[PET-MAD-S 1.6 (machine-learned potential)] zinc-blende AlP, +2.4% biaxial strain in the (110) plane: volume = 21 Å³ per atom
[DFT-PBEsol] Al₂GeSiO₇ (space group Cm, No. 8), -0.75% biaxial strain in the (001) plane: volume = 10 Å³ per atom
[DFT-PBE] NbWV2O8 (space group P2/m), -1% uniaxial strain along [100]: volume = 11 Å³ per atom
[DFT-PBE] Pd4SiGe3 (space group I4mm), -2.4% uniaxial strain along [100]: volume = 16 Å³ per atom
[PET-MAD-S 1.6 (machine-learned potential)] C54 TiSi₂ (space group Fddd, No. 70), at 3 GPa: volume = 14 Å³ per atom [observed: TiSi2 (Fddd) at ambient pressure: volume 14.14 Å³/atom (diffraction)]
[rSCAN] IrWO₅ (space group Amm2, No. 38), -0.8% biaxial strain in the (001) plane: volume = 13 Å³ per atom
[DFT-PBE] Rb₂PtC₂ (space group P3̄m1, No. 164): volume = 27 Å³ per atom [observed: volume 26.08 Å³/atom (diffraction)]
[DFT-r2SCAN] HgCuAs (space group P4/nmm, No. 129): volume = 19 Å³ per atom
[DFT-PBEsol] TiMoRh₃Co₃ (space group P4mm, No. 99), -0.8% biaxial strain in the (001) plane: volume = 12 Å³ per atom
[DFT-PBEsol] SiSn (space group Imm2, No. 44): volume = 27 Å³ per atom
[GFN1-xTB (tight binding)] Si4Ge3C (space group P-43m), -0.5% uniaxial strain along [111]: volume = 19 Å³ per atom
[MACE-MPA-0 (machine-learned potential)] InBi (space group Immm, No. 71), -1% uniaxial strain along [100]: volume = 31 Å³ per atom [observed: unstrained InBi (P4/nmm): volume 29.88 Å³/atom (diffraction)]
[PBE+U] Fe₂Pb₂O₇ (space group Ima2, No. 46): volume = 13 Å³ per atom
[Stillinger-Weber (force field)] CdZnSSe (space group P3m1, No. 156): volume = 24 Å³ per atom
[MEAM (force field)] Fe3Co3Ni4 (space group P4mm), +1% uniaxial strain along [001]: volume = 11 Å³ per atom
[DFT-PBE] ScAlN₂ (space group P4/mmm, No. 123): volume = 10 Å³ per atom
[DFT-PBEsol] Zn₄ZrP₂As₂ (space group P4/mmm, No. 123), -1% biaxial strain in the (001) plane: volume = 19 Å³ per atom
[DFT (LDA)] GeSiN₂O (space group P2₁, No. 4), +2% biaxial strain in the (100) plane: volume = 13 Å³ per atom
[MACE-MPA-0 (machine-learned potential)] MnPt₃O₈ (space group C2/m, No. 12): volume = 11 Å³ per atom
[PET-OMAD-S (machine-learned potential)] AgSi₄ (space group Fmmm, No. 69): volume = 17 Å³ per atom
[DFT-PBEsol] RbLiF₂ (space group C2/c, No. 15): volume = 16 Å³ per atom [observed: volume 15.92 Å³/atom (diffraction)]
[DFT (LDA)] Cs₂Sn₂Cl₃Br₃ (space group P4̄m2, No. 115), +1.2% uniaxial strain along [100]: volume = 35 Å³ per atom
[PET-MAD-S 1.6+D3(BJ) (machine-learned potential)] GaAlO₃ (space group R3̄, No. 148), -0.8% biaxial strain in the (0001) plane: volume = 9 Å³ per atom
[DFT-PBE] NiAl₂ (space group I4/mmm, No. 139): volume = 14 Å³ per atom